{"formula": "Ti₄TaO₂", "sg": "No. 194", "xc": "DFT (r2SCAN)", "formation energy [eV/atom]": -1.65}
{"formula": "Mg₄Ti₁₅ReN₂₀", "sg": "No. 10", "xc": "DFT (r2SCAN)", "formation energy [eV/atom]": -1.67}
{"formula": "Mg₈Be₈PbSn₁₅P₃₂", "sg": "No. 82", "xc": "r²SCANh", "formation energy [eV/atom]": -0.32}
{"formula": "LiLa₄Au₂As₈", "sg": "No. 1", "xc": "DFT (r2SCAN)", "formation energy [eV/atom]": -1.07}
{"formula": "ScGa₃O₆", "sg": "No. 11", "xc": "hybrid DFT (HSE06)", "formation energy [eV/atom]": -2.40}
{"formula": "YAgBr₂Cl₂", "sg": "No. 65", "xc": "HSEsol", "formation energy [eV/atom]": -1.68}
{"formula": "KAlSi₃CS₆", "sg": "No. 160", "xc": "r²SCAN+rVV10", "formation energy [eV/atom]": -0.84}
{"formula": "tin ditelluride (SnTe₂)", "sg": "No. 140", "xc": "r²SCAN+rVV10", "formation energy [eV/atom]": -0.11}
{"formula": "Ca₁₅Ge₉O₃₂", "sg": "No. 1", "xc": "DFT (r2SCAN)", "formation energy [eV/atom]": -2.70}
{"formula": "Ca₇Sc₂O₁₀", "sg": "No. 12", "xc": "DFT (r2SCAN)", "formation energy [eV/atom]": -3.37}
{"formula": "Zr8B5AsN4", "sg": "P-3m1", "xc": "DFT (r2SCAN)", "formation energy [eV/atom]": -1.40}
{"formula": "Ag3AsS3", "sg": "R3c", "xc": "DFT (r2SCAN)", "formation energy [eV/atom]": -0.17, "lab value": "formation enthalpy = -121.4 kJ/mol (powder, 298 K, EMF with solid electrolyte)"}
{"formula": "full-Heusler Co₂MnAl", "xc": "DFT (r2SCAN)", "formation energy [eV/atom]": -0.36, "lab value": "Co2MnAl (alloy, Pm-3m): formation enthalpy = -110.4 kJ/mol (298 K, high-temperature direct synthesis calorimetry)"}
{"formula": "CaCu₂O₄", "sg": "No. 68", "xc": "DFT (r2SCAN)", "formation energy [eV/atom]": -1.42}
{"formula": "Cu₂Si₂O₅", "sg": "No. 97", "xc": "r²SCAN+U+rVV10", "formation energy [eV/atom]": -2.14}
{"formula": "Zr2O", "sg": "P-3m1", "xc": "DFT (r2SCAN)", "formation energy [eV/atom]": -1.91}
{"formula": "AuRe₈Te₈Se₈Cl₃₁", "sg": "No. 1", "xc": "HSE06+D3", "formation energy [eV/atom]": -0.64}
{"formula": "RbTa₃O₇(O₂)", "sg": "No. 12", "xc": "hybrid DFT (HSE06)", "formation energy [eV/atom]": -2.56}
{"formula": "lead hafnium oxide (PbHfO₃)", "sg": "No. 55", "xc": "r²SCAN+rVV10", "formation energy [eV/atom]": -2.82}
{"formula": "Li₂In", "sg": "No. 164", "xc": "DFT (r2SCAN)", "formation energy [eV/atom]": -0.33}
{"formula": "CsCaGaTe₃", "sg": "No. 63", "xc": "HSE06+D3", "formation energy [eV/atom]": -1.17}
{"formula": "copper dioxide (CuO₂)", "sg": "No. 14", "xc": "r²SCAN+U+rVV10", "formation energy [eV/atom]": -0.41}
{"formula": "Hf₂TiMoC₄", "sg": "No. 10", "xc": "DFT (r2SCAN)", "formation energy [eV/atom]": -0.78}
{"formula": "RbKCuTaSe₄", "sg": "No. 22", "xc": "r²SCAN+rVV10", "formation energy [eV/atom]": -1.10}
{"formula": "Th₃MnSi₅", "sg": "No. 189", "xc": "DFT (r2SCAN)", "formation energy [eV/atom]": -0.63}
{"formula": "NdIrIn", "sg": "P-62m", "xc": "DFT (r2SCAN)", "formation energy [eV/atom]": -0.75}
{"formula": "Sc₂Zr₃C₂O₄", "sg": "No. 164", "xc": "DFT (r2SCAN)", "formation energy [eV/atom]": -2.61}
{"formula": "CsYMgTe3", "sg": "Cmcm", "xc": "r²SCAN+rVV10", "formation energy [eV/atom]": -1.47}
{"formula": "Ti2ZnN", "sg": "Cmcm", "xc": "revTPSS", "formation energy [eV/atom]": -1.12}
{"formula": "Ba₂CaAs₄", "sg": "No. 43", "xc": "r²SCAN+rVV10", "formation energy [eV/atom]": -1.15}
{"formula": "Ca₁₃Bi₃Se₄I₉", "sg": "No. 146", "xc": "DFT (r2SCAN)", "formation energy [eV/atom]": -1.75}
{"formula": "KNiZnGa4", "sg": "P4/mmm", "xc": "DFT (r2SCAN)", "formation energy [eV/atom]": -0.07}